[PBE0@PBE] gallium arsenide, under 2 GPa: computed band gap = 2.18 eV; vs experimental value: GaAs (zincblende, F-43m) at ambient pressure: band gap 1.42 eV (298 K)
[DFT (LDA)] Ba2SeS [P4/mmm]: volume = 32.6 Å³/atom
[GW (G0W0 from LDA)] BeTe [F-43m], at 2 GPa: computed smallest direct gap = 4.632 eV; vs experimental value: BeTe (zinc blende, F-43m) at ambient pressure: smallest direct gap 4.1 eV (300 K, optical reflection)
[DFT-PBEsol] Hg2Ge [Fm-3m]: density of states within about 0.2 eV of the Fermi level = 0.369 states/eV per atom, mean Fermi velocity = 9.567 10⁵ m/s, shear modulus (Hill average) = 2.61 GPa, Young's modulus (Hill average) = 7.72 GPa, elastic constant C11 = 63.84 GPa, elastic constant C12 = 50.12 GPa
[DFT-PBEsol] HgMgS2 [P3m1]: bulk modulus = 58 GPa
[PBE0] 3C-SiC [F-43m], -0.8% uniaxial strain along [110]: computed band gap = 3.11 eV; vs experimental value: unstrained SiC (3C, F-43m): band gap 2.2 eV (bulk)
[DFT-PBEsol] calcium oxide: mean lattice thermal conductivity at 300 K = 26.27 W/(m K), mean lattice thermal conductivity at 300 K with a single isotope of each element = 27.37 W/(m K); vs experimental value: thermal conductivity 30 W/(m K) (300 K)
[DFT-PBE] lithium oxide [Fm3̄m]: volume = 8.3 Å³/atom; vs experimental value: volume 8.18 Å³/atom (diffraction)
[DFT-PBEsol] RuPtAgTa [F4̄3m]: density = 15.69 g/cm³, mean distance to the nearest neighbour = 2.719 Å, lattice constant a = 6.279 Å, mean distance from the Ta site to its 8 nearest neighbours = 2.719 Å
[HSE06@PBE] tetragonal barium peroxide [I4/mmm], sheared by +3% between the [110] and [001] axes: computed band gap = 3.95 eV
[PW91] calcium carbide-I: computed band gap = 1.38 eV
[LAK] VWCO [R3m]: formation energy = -0.75 eV/atom
[DFT-PBEsol] NaCl-type barium selenide: mean lattice thermal conductivity at 300 K = 8.324 W/(m K), mean lattice thermal conductivity at 300 K with a single isotope of each element = 8.542 W/(m K)
[MACE-MPA-0 (machine-learned potential)] TiAgCuAl [P4mm]: bulk modulus = 121 GPa
[PET-OMAD-S (machine-learned potential)] rocksalt hafnium monoboride [Fm3̄m]: formation energy = -0.43 eV/atom; vs experimental value: HfB (phase not stated): formation enthalpy -47 kcal/mol (298 K)
[DFT-r2SCAN] ZnTeO₄ [P2/c]: mean electron effective mass = 0.27 m_e